Computed values

Q: What does DFT-r2SCAN give for As₂SnZn [Fdd2]?
A: The volume is 25.3 Å³ per atom.
Measurements on As2SnZn (I-42d) find a volume of 25.04 Å³/atom (diffraction).